Simulation summary

[PBEsol+SOC] beta-ErH2 [Fm-3m], -2% biaxial strain in the (110) plane: total magnetic moment per atom = 0.80 μ_B/atom
[HSE] YbNi₄Zn [F-43m, no. 216] (remark: doubtful): total magnetic moment per atom = 0.24 μ_B/atom
[PBEsol+SOC] Hf8Co2MgAg [I4/mmm]: total magnetic moment per atom = 0.08 μ_B/atom
[vdW-DF-C09] Hf₂VS₃Se₃ [P3m1, no. 156], keeping the Hf₂SnS₃Se₃ lattice: total magnetic moment per atom = 0.12 μ_B/atom
[r2SCAN+rVV10] NbMoSeTe₃ [P3m1, no. 156] (remark: doubtful: two programs disagree under rVV10): total magnetic moment per atom = 0.14 μ_B/atom
[HSE] L10 CoPt [P4/mmm]: total magnetic moment per atom = 1.28 μ_B/atom; vs experiment: net moment = 1.2 μB/atom
[GGA-PBEsol] AgCr₄NiSe₈ [F-43m, no. 216] (remark: doubtful): total magnetic moment per atom = 0.68 μ_B/atom
[GGA-PBEsol] NiCrF₆ [R-3, no. 148], keeping the NiMoF₆ lattice: total magnetic moment per atom = 0.00 μ_B/atom
[r²SCAN] L12 Ni₃Fe [Pm-3m, no. 221], (001) biaxial strain, ε = +1.2%: total magnetic moment per atom = 1.33 μ_B/atom; vs experiment: unstrained Fe0.25Ni0.75 (Pm-3m): saturation moment per atom = 1.22 μB (single crystal, 300 K, atomically ordered, volume magnetization)
[HSE12] Ti3WO8 [Immm]: total magnetic moment per atom = 0.17 μ_B/atom
[AM05] MnTl₁₂ [Im-3, no. 204]: total magnetic moment per atom = 0.30 μ_B/atom
[HSE] Ca5VO6 [C2/m], -1% uniaxial strain along [010] (remark: not the ground state): total magnetic moment per atom = 0.25 μ_B/atom
[r²SCAN] anti-ThCr2Si2-type Er₂BiO₂ [I4/mmm, no. 139]: total magnetic moment per atom = 1.14 μ_B/atom
[LDA (VWN)] L10 MnPd, -1.5% axial strain in the [110] direction: total magnetic moment per atom = 0.00 μ_B/atom
[r²SCAN] Fr₂MnCdBrCl₅ [Cm, no. 8]: total magnetic moment per atom = 0.50 μ_B/atom
[r2SCAN+SOC] Co₂AuCu [P4/mmm, no. 123]: total magnetic moment per atom = 0.95 μ_B/atom
[GGA-PBEsol] ZnCrF₆ [R-3, no. 148], -2.4% axial strain in the [0001] direction: total magnetic moment per atom = 0.25 μ_B/atom
[PBEsol+SOC] Cs₂MoBr₅ [P4/mmm, no. 123] (remark: not the ground state): total magnetic moment per atom = 0.37 μ_B/atom
[M06-SX] Hg₂MnZnS₂Se₂ [P1, no. 1], (001) biaxial strain, ε = +3%: total magnetic moment per atom = 0.00 μ_B/atom
[r²SCAN] NbIrTiAl [F-43m], on the lattice of NbIrCuAl: total magnetic moment per atom = 0.72 μ_B/atom
[HSE] TaMnRu₂ [P4/mmm, no. 123]: total magnetic moment per atom = 1.02 μ_B/atom
[r2SCAN+SOC] YCo2NiB [P4/mmm], on the lattice of YRh2NiB: total magnetic moment per atom = 0.57 μ_B/atom
[LDA] TiPtCoAl [F-43m] (remark: not the ground state): total magnetic moment per atom = 0.18 μ_B/atom
[r²SCAN] Heusler MnIr₂Ga: total magnetic moment per atom = 1.03 μ_B/atom
[HISS] MnCu₂Al₃ [Cmmm, no. 65] (remark: doubtful: it relaxed to a cell whose proportions differ from the given one's by over 8%): total magnetic moment per atom = 0.00 μ_B/atom
[r2SCAN+rVV10] CrMoPd₈ [P4/m, no. 83] (remark: not the ground state): total magnetic moment per atom = 0.31 μ_B/atom
[r²SCAN] LiLu₂RuO₆ [P2₁/c, no. 14], -2.4% [010] uniaxial strain, lateral dimensions fixed: total magnetic moment per atom = 0.30 μ_B/atom
[optB86b-vdW] YCo₂GeAs [Fmm2, no. 42]: total magnetic moment per atom = 0.25 μ_B/atom
[LDA] W₂NbVTe₈ [Imm2, no. 44]: total magnetic moment per atom = 0.12 μ_B/atom
[LDA] TaNi₂ [P6/mmm, no. 191], keeping the MoNi₂ lattice: total magnetic moment per atom = 0.00 μ_B/atom
[r2SCAN+rVV10] SrMn2Bi2 [I4/mmm], at 0.5 GPa: total magnetic moment per atom = 0.00 μ_B/atom
[BLYP] Sc₃VO₆ [R3, no. 146]: total magnetic moment per atom = 0.20 μ_B/atom